compound, space group, case, experiment, functional, result
CsCl-type CsBr, Pm-3m, -, C44 7.521 GPa (300 K), revTPSS, C33 27.9 GPa; C44 7.0 GPa; C66 7.0 GPa
xenotime YPO4, -, -, "optical gap 8.55 eV (powder, 7 K, exciton peak in VUV luminescence excitation spectrum)", PBEsol, calculated E_g (direct) 6.06 eV
rhombohedral Sb2Te3, R-3m, -, -, r2SCANh, C33 18.1 GPa; C44 6.9 GPa; C66 25.9 GPa
Nb, Im-3m, -, "a = 3.3 Å (body-centred cubic, 300 K, X-ray diffraction)", rev-vdW-DF2, lattice parameter a 3.291 Å
Cs2AgBiCl6 double perovskite, Fm-3m, -, "volume 31.43 Å³/atom (293 K, diffraction)", r2SCAN, mean atomic volume 31.7 Å³/atom
tetragonal Mo5Si3, I4/mcm, -, "a = 9.62, c = 4.9 Å (diffraction)", rev-vdW-DF2, lattice parameter a 9.661 Å; length of lattice vector c 4.901 Å
EuZn2P2, P-3m1, -, -, rVV10, formation energy from the elements -0.73 eV per atom
scheelite-type BaWO4, -, -, "bulk modulus 52 GPa (scheelite, 300 K, powder x-ray diffraction under pressure)", r2SCAN, K_0 63 GPa
beta-PdH, -, -, -, r2SCAN, C66 63.3 GPa
beta-KBH4, -, -, volume 12.01 Å³/atom (diffraction), "MACE-MPA-0 (a learned potential that was trained on PBE), at its own relaxed structure and not DFT's", mean atomic volume 12.3 Å³/atom
orthorhombic YAlO3, -, -, YAlO3 (P63/mmc): volume 12.34 Å³/atom (diffraction), revTPSS, mean atomic volume 10.2 Å³/atom
orthorhombic Pd(IO3)2, Pbca, after r2SCAN+rVV10 structural relaxation, -, G₀W₀@HSE06, calculated energy gap 3.60 eV
Co3O4, Fd-3m, -, "ordered moment 3.25 μB (for Co, 4.2 K, Co2+ site)", PBE+U, spin moment at the Co site 2.41 Bohr magnetons
hexagonal PrNi5, P6/mmm, -, "formation enthalpy -161 kJ/mol (298 K, uses interpolated dissolution enthalpy for Pr, aluminium solution calorimetry)", r2SCAN+rVV10, formation energy from the elements -0.22 eV per atom
hexagonal Bi2Ge3O9, P6_3/m, -, -, r2SCAN0, K_0 49 GPa
CsCl-type RhGa, -, -, a = 3.01 Å (CsCl type), LAK, lattice parameter a 3.045 Å